HfZr2NbO8 (R-3m) was studied in MACE-MPA-0 (machine-learned potential), where its bulk modulus equals 252 GPa.
ordered Ba0.5Sr0.5Sb2O6 (P2/m, no. 10) (-0.75% biaxial strain in the (001) plane) was studied in MACE-MPA-0 (machine-learned potential), where its energy relative to the unstrained cell equals 1.521 meV/atom and its mean in-plane stress, positive in tension equals -2.055 GPa.
Al3LaO6 (R3, no. 146) was studied in PBE, where its lowest optical phonon at the zone centre (negative if imaginary) equals 142.1 cm⁻¹.
Within PET-OMAD-S (machine-learned potential), Bi2GeSe2Te2 (I-4m2, no. 119) (remark: without LO-TO splitting) is found to have a highest zone-center phonon frequency of 147 cm-1.
Within PBE, Ca3CdO4 (P4/mmm) is found to have a computed band gap of 1.90 eV.
Within LDA, InAs (P4/nmm) (remark: doubtful) is found to have a density of states within about 0.2 eV of the Fermi level of 0.195 states/eV per atom and a mean Fermi velocity of 4.986 10⁵ m/s.
Within PBEsol, zinc blende CHf is found to have a shear modulus (Hill average) of 21.77 GPa, a Young's modulus (Hill average) of 62.57 GPa, an elastic constant C11 of 171.8 GPa, an elastic constant C12 of 163.4 GPa and an elastic constant C44 of 54.09 GPa. In experiments on CHf (B1 NaCl, Fm-3m), the shear modulus is 195 GPa (298 K). In experiments on CHf (rock salt, Fm-3m), the Young's modulus is 424 GPa.
Within PBE+D3(BJ), Ag3Al8Cu (C222, no. 21) (remark: doubtful) is found to have a density of states within about 0.4 eV of the Fermi level of 0.314 states/eV per atom.
Within LDA, Ni (Fm-3m) is found to have a density of states within about 0.2 eV of the Fermi level of 1.595 states/eV per atom, a mean Fermi velocity of 2.941 10⁵ m/s, a spin polarisation near the Fermi level of -78.49 %, a shear modulus (Hill average) of 113.3 GPa, a Young's modulus (Hill average) of 295.9 GPa and an elastic constant C11 of 346.5 GPa. In the lab, it shows a shear modulus of 78 GPa (approximate value), a Young's modulus of 205 GPa (fcc, polycrystal) and a C11 of 246.5 GPa (fcc).
Within HSE06@PBE, Mo2S3Se (P3m1) is found to have a computed smallest direct gap of 1.951 eV.
Ba2FeNbO6 (P4/mmm, no. 123) (+2% uniaxial strain along [100]) was studied in CHGNet 0.3.0 (machine-learned potential) (remark: not the ground state), where its energy relative to the unstrained cell equals 3.136 meV/atom and its uniaxial stress, positive in tension equals 3.505 GPa.
Within PBEsol, ordered Cu2Sb0.5As0.5 (P4mm, no. 99) (+2% uniaxial strain along [100]) is found to have a volume of 14.9 Å³/atom.
Within PBE, Cr2Li3Zn3 (P4mm, no. 99) is found to have a net magnetic moment of 0.95 μB/atom.
Cl2Mn (P-3m1, no. 164) was studied in LDA+U (remark: not the ground state; doubtful: it includes the strain energy of another functional's geometry), where its energy relative to the R-3m structure equals 0.01 meV/atom.
Within r2SCAN, Ta2WMoSe8 (P3m1) is found to have a density of states within about 0.4 eV of the Fermi level of 0.332 states/eV per atom.
Cs2SbNbO6 (P4/mmm) was studied in MACE-MPA-0 (machine-learned potential), where its formation energy equals -1.87 eV/atom.
CdSn3O4 (Pmm2) was studied in r²SCAN+rVV10, where its computed band gap equals 0.00 eV.
Within HSE06, Mg2N2Sr (P-3m1, no. 164) is found to have a computed band gap of 2.76 eV.
Fe4STe3 (Pmm2) was studied in BLYP (remark: doubtful: it relaxed to a cell whose proportions differ from the given one's by over 8%), where its density of states within about 0.2 eV of the Fermi level equals 0.759 states/eV per atom, its spin polarisation near the Fermi level equals 29.62 % and its largest spin moment on one atom equals 2.647 μB.
Within PBE+U, FeO5PbV (C2/m, no. 12) is found to have a computed gap between filled and empty bands at the mesh's k-points, which can be wider than the band gap (0 if under 0.1 eV) of 1.97 eV.
MgSe2Sr (P4/mmm, no. 123) was studied in MACE-MPA-0 (machine-learned potential), where its volume equals 26.9 Å³/atom.
Within LDA, ordered InSe0.75S0.25 (P3m1, no. 156) (+1% uniaxial strain along [1-100], other dimensions held) (remark: doubtful: the gap is so narrow that the bands may be crossed or inverted) is found to have a computed smallest direct gap of 0.115 eV.
Within PBEsol+D3, 4H-CSi (+3% biaxial strain in the (0001) plane) is found to have a volume of 10.9 Å³/atom. Measurements on unstrained CSi (R3m) find a volume of 10.33 Å³/atom (diffraction).
Within SevenNet-0 (machine-learned potential), Ba3O9SnTi2 (Pmm2, no. 25) (remark: without LO-TO splitting) is found to have a highest zone-center phonon frequency of 673 cm-1.
Within PBE, Co2NiSi2V (Pmc2_1, no. 26) (+2.4% biaxial strain in the (001) plane) is found to have a lattice constant a of 3.674 Å, a lattice constant b of 6.932 Å, a lattice constant c of 5.656 Å, a density of 6.540 g/cm³, a mean distance to the nearest neighbour of 2.326 Å and a shortest distance from Co to its first shell of neighbours of 2.242 Å.
Within LDA, HfO4Si (I4_1md, no. 109) (remark: doubtful: it includes the strain energy of another functional's geometry) is found to have a formation energy of -3.28 eV/atom. Measurements on HfO4Si (I41/amd) find a formation enthalpy of -2050 kJ/mol (powder, 298 K, drop solution calorimetry).
Al2AsInP2 (I-4m2, no. 119) was studied in PBEsol, where its formation energy equals -0.40 eV/atom.
Al4GaInN6 (Cm, no. 8) (-2.25% uniaxial strain along [010], other dimensions held) was studied in PBEsol, where its mean distance to the nearest neighbour equals 1.901 Å, its shortest distance from N to its first shell of neighbours equals 1.855 Å and its longest distance from N to its first shell of neighbours equals 2.100 Å.
FePd3 (Pmmm, no. 47) was studied in WC, where its net magnetic moment equals 1.00 μB/atom. In the lab, FePd3 (Pm-3m) shows a saturation moment per atom of 1.147 μB (experimental moment per unit cell).
Ti3Sn (Cmcm) was studied in PBEsol, where its volume equals 17.3 Å³/atom.
Ag3BY (Pm-3m, no. 221) (on the lattice of YRh3B) was studied in PBEsol, where its density of states within about 0.2 eV of the Fermi level equals 0.380 states/eV per atom, its shear modulus (Hill average) equals 65.08 GPa, its Young's modulus (Hill average) equals 180.1 GPa, its elastic constant C11 equals 460.5 GPa, its elastic constant C12 equals 157.7 GPa and its elastic constant C44 equals 33.96 GPa.
wurtzite AlN (at 10 GPa) was studied in GW (G0W0@PBE), where its computed band gap equals 6.02 eV. As measured, AlN (adamantine, P63mc) at ambient pressure has a band gap of 6.2 eV (300 K).